{"compound": "Li₂InAlSe₄", "space_group": "I-4", "method": "PBEsol", "volume per atom [Å3/atom]": 24}
{"compound": "anti-ReO3 Cu₃N", "system": "(001) in-plane biaxial strain of +2.25%, no out-of-plane cell relaxation", "method": "PBEsol", "lowest optical phonon frequency at Γ (imaginary shown as negative) [cm⁻¹]": 88.56}
{"compound": "ZrMoN", "space_group": "Pmn2₁", "method": "r2SCAN", "volume per atom [Å3/atom]": 14}
{"compound": "Hg₅Se₄Te", "space_group": "R3m", "method": "PBEsol", "shear modulus (VRH average) [GPa]": 13.87, "Young's modulus (Voigt–Reuss–Hill average) [GPa]": 38.03, "elastic stiffness constant C11 [GPa]": 72.43, "elastic stiffness constant C12 [GPa]": 39.54, "elastic stiffness constant C13 [GPa]": 34.63, "elastic stiffness constant C33 [GPa]": 78.41}
{"compound": "monoclinic HfO₂", "space_group": "P2₁/c", "system": "[001]–[010] shear strain: +2.25%", "method": "CHGNet 0.3.0 (machine-learned potential)", "energy relative to the unstrained structure [meV atom⁻¹]": 1.289, "σ_shear [GPa]": 1.592}
{"compound": "beta-GaTe", "system": "ε_[1-100] = -1.2%, uniaxial", "method": "HSE06+D3", "remark": "without LO-TO splitting", "ω_max(Γ) [cm⁻¹]": 290, "observed": "GaTe (P63/mmc): highest zone-centre phonon 287 cm⁻¹ (by Raman spectroscopy, on a film)"}
{"compound": "CaBi₂ZrO₆", "space_group": "R3", "system": "P = 4.5 GPa", "method": "PBEsol", "lowest optical phonon frequency at Γ (imaginary shown as negative) [cm⁻¹]": 89.16, "one-third of the trace of the high-frequency dielectric tensor": 5.894, "isotropically averaged refractive index n(λ → ∞)": 2.428, "birefringence Δn (ne − no)": -0.089}
{"compound": "MgCd4Se2Te3", "space_group": "R3m", "system": "at 6 GPa", "method": "LDA", "volume per atom [Å3/atom]": 28}
{"compound": "Mn₂CdHgS₃Se", "space_group": "Pm", "system": "using the Zn₂CdHgS₃Se cell parameters", "method": "SCAN0", "computed bandgap energy [eV]": 2.2}
{"compound": "SiO2", "space_group": "R32", "system": "at 20 GPa", "method": "SevenNet-0 (machine-learned potential)", "volume per atom [Å3/atom]": 12, "observed": "SiO2 (P3221) at ambient pressure: volume 12.55 Å³/atom (diffraction)"}
{"compound": "Ba₃Zn", "space_group": "P4/mmm", "method": "r2SCAN+SOC", "volume per atom [Å3/atom]": 49}
{"compound": "Zr₂CN", "space_group": "P4mm", "method": "vdW-DF2", "D(E) averaged from about 0.4 eV below to about 0.4 eV above EF [states/eV per atom]": 0.280}
{"compound": "K₄CdAs₂", "space_group": "R-3m", "system": "P = 4 GPa", "method": "r2SCAN", "a-axis length [angstrom]": 5.440, "lattice constant c [angstrom]": 26.56, "density [g/cm^3]": 3.063, "average nearest-neighbour interatomic distance [angstrom]": 2.869, "minimum first-shell coordination distance d_min of Cd [angstrom]": 2.435, "longest Cd bond length in the first coordination shell [angstrom]": 2.435, "observed": "K4CdAs2 (R-3m) at ambient pressure: a = 5.797, c = 27.724 Å (diffraction structure determination)"}
{"compound": "Ge₂N₂O", "space_group": "Cmc2₁", "system": "ε_[010] = -1%, uniaxial", "method": "r2SCAN", "longest N bond length in the first coordination shell [angstrom]": 1.830, "average transverse strain [%]": 0.120}
{"compound": "AlB2-type VB₂", "system": "+3% strain along [0001], no Poisson relaxation", "method": "rSCAN", "D(E) averaged from about 0.2 eV below to about 0.2 eV above EF [states/eV per atom]": 0.427, "average Fermi velocity [10⁵ m/s]": 4.806}
{"compound": "Ti₅Ge", "space_group": "Cmmm", "method": "PBEsol", "resistivity ρ at 300 K [μΩ-cm]": 82}
{"compound": "LaAlB₂O₆", "space_group": "R-3", "method": "TM", "electron effective mass [m₀]": 3.48}
{"compound": "full-Heusler Co₂FeSi", "system": "biaxial ε∥ = +0.75%, (001) plane", "method": "r2SCAN", "total magnetic moment per atom [Bohr magnetons per atom]": 1.5, "observed": "unstrained Co2FeSi (L2_1 Heusler, Fm-3m): saturation moment per atom 1.492 μB (5 K, SQUID magnetometry)"}
{"compound": "Ta₅W", "space_group": "Cmmm", "method": "rev-vdW-DF2", "volume per atom [Å3/atom]": 18}
{"compound": "La₂GeTiO₆", "space_group": "R-3", "method": "PBEsol", "shear modulus (VRH average) [GPa]": 36.48, "Young's modulus (Voigt–Reuss–Hill average) [GPa]": 99.54, "elastic stiffness constant C11 [GPa]": 227.1, "elastic stiffness constant C12 [GPa]": 122.5, "elastic stiffness constant C13 [GPa]": 63.43}
{"compound": "Li2LaInTe4", "space_group": "P2/m", "method": "PBEsol", "lowest optical phonon frequency at Γ (imaginary shown as negative) [cm⁻¹]": 26.70}
{"compound": "matlockite-type BaFCl", "space_group": "P4/nmm", "method": "r2SCAN", "low-frequency dielectric constant": 8}
{"compound": "NaHgSbS₄", "space_group": "I-4", "method": "PBEsol", "Debye temperature from elastic wave velocities [K]": 106.1}
{"compound": "SrSi₂", "space_group": "P4₃32", "method": "PBEsol", "volume per atom [Å3/atom]": 23, "observed": "volume 23.26 Å³/atom (diffraction)"}
{"compound": "Ga₇AlSe₈", "space_group": "P3m1", "method": "r2SCAN+D3(BJ)", "a-axis length [angstrom]": 3.752, "lattice constant c [angstrom]": 32.27, "density [g/cm^3]": 4.841, "average nearest-neighbour interatomic distance [angstrom]": 2.445}
{"compound": "SrLiIn₄Pd₂", "space_group": "Immm", "method": "r2SCAN+SOC", "volume per atom [Å3/atom]": 22}
{"compound": "Ti₆NiAs₂", "space_group": "P-62m", "method": "HSE06", "D(E) averaged from about 0.2 eV below to about 0.2 eV above EF [states/eV per atom]": 0.548}
{"compound": "CuGaAl", "space_group": "F-43m", "method": "r2SCAN", "lowest optical phonon frequency at Γ (imaginary shown as negative) [cm⁻¹]": 191.0, "electron-phonon coupling parameter": 0.328, "electron mean free path at 300 K [nm]": 20.21}
{"compound": "Cs2Te", "space_group": "Pnma", "method": "HSE06", "computed bandgap energy [eV]": 2.6, "observed": "band gap 3.3 eV"}
{"compound": "Mg₂SnGeN₄", "space_group": "I-4", "method": "LDA", "directional harmonic mean hole mass ⟨1/mh*⟩⁻¹ [m₀]": 0.591}
{"compound": "In5GaAs2Sb4", "space_group": "C2", "system": "+3% biaxial strain in the (001) plane", "method": "SOGGA", "volume per atom [Å3/atom]": 32}
{"compound": "LaMnBiO₆", "space_group": "P312", "method": "r2SCAN", "remark": "not the ground state", "total magnetic moment per atom [Bohr magnetons per atom]": 0.3}